HfZr<sub>2</sub>S<sub>6</sub> (space group #71) by DFT-LDA -> ΔE<sub>f</sub> -1.44 eV/atom
HgZn<sub>2</sub>Sn<sub>3</sub>P<sub>6</sub> (space group #115), +2% biaxial strain in the (110) plane by DFT (PBE) -> a-axis lattice constant 4.085 Å, c 17.76 Å, mass density 4.896 g/cc, mean NN distance 2.497 Å, shortest Zn–X distance (X in the first shell) 2.423 Å, maximum distance from Zn to its first-shell neighbors 2.424 Å
HfNbC2 (space group P4/mmm) by DFT (PBEsol) -> lowest zone-center optical phonon frequency (negative if imaginary) 192.5 cm⁻¹
alpha-tungsten trioxide (space group #129), -4.5% biaxial strain in the (110) plane by DFT (PBE) -> lowest zone-center optical phonon frequency (negative if imaginary) -317.9 cm⁻¹
CoNiSe<sub>2</sub> (space group #164), -1% biaxial strain in the (0001) plane by DFT (PBEsol) -> volume 14.2 Å3/atom
CuAlI3Br (space group Cm), at 1 GPa by PBE+D3(BJ) -> theoretical band gap 0.52 eV
Fe<sub>2</sub>CoPd (space group #123), -2.4% uniaxial strain along [001] by EAM (force field) -> strain energy E<sub>s</sub> -0.009 meV per atom, axial stress under uniaxial loading (tensile positive) 0.131 GPa
LiFe<sub>6</sub>Ga<sub>4</sub> (space group #166), -4.5% biaxial strain in the (0001) plane by WC -> average DOS within approximately ±0.4 eV of the Fermi level 0.558 states/eV per atom, degree of spin polarisation around E<sub>F</sub> -22.81 %, max. atomic spin moment m<sub>s</sub> 1.907 μ_B
Y<sub>4</sub>AsO<sub>4</sub>Cl (space group #10), +1% uniaxial strain along [010] by DFT-LDA -> theoretical band gap 0.82 eV
MnFeCo<sub>2</sub> (space group #44), +1.2% biaxial strain in the (001) plane by PET-OMat-S (machine-learned potential) -> strain energy E<sub>s</sub> 3.331 meV per atom, average in-plane stress (tensile positive) 3.717 GPa
TaNO (space group C2/m), +1.5% shear strain between [001] and [010] by PET-MAD-S 1.6 (machine-learned potential) -> strain energy E<sub>s</sub> 0.498 meV per atom, tangential stress 0.830 GPa
LaNi<sub>2</sub>P<sub>2</sub> (space group #139) by RPBE -> volume 15.9 Å3/atom; vs experimental value: volume 15.47 Å³/atom (diffraction)